First-principles data

Calculations on MoSSe (P63mc, #186) with LDA yield a calculated E_gap of 0.61 eV. Experiment gives MoSSe (P3m1) an optical gap of 1.68 eV (film, 1 layer, photoluminescence).

Calculations on CdP4 (P41212, #92) with HSE06@PBE yield a calculated E_gap of 1.69 eV. Experiment gives CdP4 (P21/c) a band gap of 0.91 eV.

Calculations on HfTiN (Cmmm) (+1.5% biaxial strain in the (001) plane) with PBEsol yield a calculated E_gap of 0.00 eV.

Calculations on Fe3Rh3AsP2 (Pm, #6) with PBE yield a calculated E_gap of 0.00 eV.

Calculations on CuAu-type In0.5Ga0.5P with GW (G0W0@PBEsol) yield a calculated E_gap of 1.38 eV. As measured, In0.5Ga0.5P (phase not stated) has a band gap of 1.86 eV (lattice-matched to GaAs; varies with ordering).

With r2SCAN+D3(BJ), we obtain for SnSSe (P63mc, #186) a calculated E_gap of 1.07 eV. When SnSSe (alloy, P-3m1) is measured, the band gap is 1.59 eV (nanostructure, diffuse reflectance).

With PBE, we obtain for GeZnO2 (P-4m2, #115) a calculated E_gap of 0.00 eV.

With LDA, we obtain for Sn3C5 (P-43m, #215) a calculated E_gap of 0.00 eV.

With WC, we obtain for cubic BaSnO3 (Pm-3m) (+1.5% biaxial strain in the (111) plane) a calculated E_gap of 0.43 eV. In the lab, unstrained BaSnO3 (perovskite, Pm-3m) shows a band gap of 3.1 eV.

With optB88-vdW, we obtain for ordered NbAs0.5P0.5 (Cc, #9) ((001)-plane biaxial strain: +1.6%) a calculated E_gap of 0.00 eV.

Calculations on a sheet of SnPtSe4 with LDA yield a calculated E_gap of 0.75 eV.

Calculations on a sheet of HfSn2S5Se (isotropic in-plane strain of +0.75%) with r2SCAN yield a calculated E_gap of 1.11 eV.

Calculations on α-SnO (P4/nmm) with r2SCAN yield a calculated E_gap of 0.52 eV. Measurements on SnO (P4/nmm) find a band gap of 0.7 eV.

With WC, we obtain for cubic PbZrO3 (Pm-3m, #221) a calculated E_gap of 2.17 eV.

Calculations on K2Li2GeSe4 (Fddd, #70) with PBE yield a calculated E_gap of 1.35 eV.

Calculations on MnAl (Pm-3m, #221) with LAK yield a calculated E_gap of 0.00 eV.

With HSE06@PBE, we obtain for SnPbSi2O8 (Pm, #6) a calculated E_gap of 2.37 eV.

With LDA, we obtain for Nb6PbGe (P-6m2, #187) (lattice parameters set to V6PbGe values) a calculated E_gap of 0.00 eV.

Calculations on WSe3 (P6/mmm, #191) with LDA yield a calculated E_gap of 0.00 eV.

With HSE06@PBE, we obtain for FeSi-type RuSi (P213, #198) a calculated E_gap of 0.46 eV. In the lab, it shows a band gap of 0.26 eV (electrical transport).

With r2SCAN, we obtain for Li2AlPTe (P4/mmm) (on the lattice of Li2GaPTe) a calculated E_gap of 0.00 eV.

Calculations on Ba2LuSbO6 (Fm-3m, #225) with HSE06@PBE yield a calculated E_gap of 5.41 eV.

Calculations on Nb2O5 (Pmmn) with HSEsol yield a calculated E_gap of 3.68 eV. Measurements on Nb2O5 (phase not stated) find a band gap of 3.4 eV (approximate).

With PBEsol, we obtain for W2MoCrN4 (Cm) (remark: doubtful) a calculated E_gap of 0.00 eV.

With SCAN, we obtain for La2Zr2O7 (Fd-3m) (-2.4% uniaxial strain along [001]) a calculated E_gap of 4.25 eV.

With PBE, we obtain for NbAlMo (P3m1) a calculated E_gap of 0.00 eV.

Calculations on K2As2SnS6 (P-3, #147) (+1.5% strain applied along the [11-20] axis) with HSE03 yield a calculated E_gap of 1.86 eV. Experiment gives unstrained K2As2SnS6 (P-3) a band gap of 1.89 eV (powder, diffuse reflectance).

Calculations on Mn3Ir (P63/mmc, #194) with r2SCAN yield a calculated E_gap of 0.00 eV. As measured, Mn3Ir (L12 (AuCu3 type), Pm-3m) has a band gap of 0 eV (metallic, no gap).

With PBE0@PBE, we obtain for SnPbS4 (I-4) a calculated E_gap of 2.38 eV.

With HSE06@PBE, we obtain for monoclinic Ga2O3 ((001)-plane biaxial strain: +3%) a calculated E_gap of 3.13 eV. Experiment gives unstrained Ga2O3 (monoclinic, C2/m) a band gap of 4.9 eV.

Calculations on HfGeSi2O8 (I-4m2, #119) (lattice parameters set to HfSnSi2O8 values) with r2SCAN0 yield a calculated E_gap of 3.36 eV.

Calculations on FeCo2Si (Fm-3m, #225) ((001)-plane biaxial strain: +1%) with WC yield a calculated E_gap of 0.00 eV.